First-principles data

Within MACE-MPA-0+D3(BJ) (machine-learned potential), Al1 Ga1 Mg1 O4 in Imma, No. 74 is found to have a heat of formation of -2.8 eV/atom.
Within r2SCAN+D3(BJ), Bi1 S2 Sb1 in P3m1, No. 156 (remark: doubtful: it includes the strain energy of another functional's geometry) is found to have a heat of formation of -0.3 eV/atom.
Mn1 Pb1 Se2 in I4₁/amd, No. 141 was studied in SevenNet-0 (machine-learned potential), where its heat of formation equals -0.5 eV/atom.
Within r2SCAN+rVV10, Ge1 O4 Si1 in P6₃mc, No. 186 is found to have a heat of formation of -2.3 eV/atom.
Mn1 Mo1 P2 in P3̄m1, No. 164 was studied in PET-OMat-S (machine-learned potential), where its heat of formation equals -0.6 eV/atom.
Within r2SCAN+rVV10, Au1 Co1 Zr4 in I422, No. 97 (remark: doubtful: it includes the strain energy of another functional's geometry) is found to have a heat of formation of -0.3 eV/atom.
Within r2SCAN+rVV10, Hf1 O6 Pb2 Sn1 in P4/mmm, No. 123 is found to have a heat of formation of -2.2 eV/atom.
Within BLYP, Bi1 In1 Ni6 in Pmm2, No. 25 (remark: doubtful: it includes the strain energy of another functional's geometry) is found to have a heat of formation of 0.1 eV/atom.
V2CrO6 in I-42m was studied in GGA-PBE, where its heat of formation equals -1.9 eV/atom.
When SnO (P4/nmm) is measured, the formation enthalpy is -285.8 kJ/mol, or -1.481 eV/atom (romarchite). Within r2SCAN+rVV10, alpha-SnO in P4/nmm, No. 129 (remark: doubtful: it includes the strain energy of another functional's geometry) is found to have a heat of formation of -1.5 eV/atom.
Hf1 S3 Se3 Sn2 in P3m1, No. 156 was studied in LDA, where its heat of formation equals -0.8 eV/atom.
As measured, O4 Ta1 Y1 (M' monoclinic, P2/c) has a formation enthalpy of -2067 kJ/mol, or -3.571 eV/atom (powder, 298 K, oxide melt solution calorimetry with literature oxide enthalpies). O4 Ta1 Y1 in P4̄m2, No. 115 was studied in r²SCAN (remark: doubtful: it includes the strain energy of another functional's geometry), where its heat of formation equals -3.3 eV/atom.
ErGdMn12P7 in P-6 was studied in PBE+U, where its heat of formation equals -0.7 eV/atom.
I1 N1 Pd2 in P4₂, No. 77 was studied in r²SCAN (remark: doubtful: it includes the strain energy of another functional's geometry), where its heat of formation equals 0.4 eV/atom.
A two-dimensional crystal of Br3 Cr1 was studied in LDA, where its heat of formation equals -1.1 eV/atom.
Within AM05, Cs4 Se3 Si3 in Fmm2, No. 42 (remark: doubtful: it includes the strain energy of another functional's geometry) is found to have a heat of formation of -0.5 eV/atom.